First-principles data

At the DFT-HSE06 level, Fe2Ge2Y [I4/mmm] shows a calculated band gap of 0.00 eV. When it is measured, the band gap is 0 eV (a metal, no gap).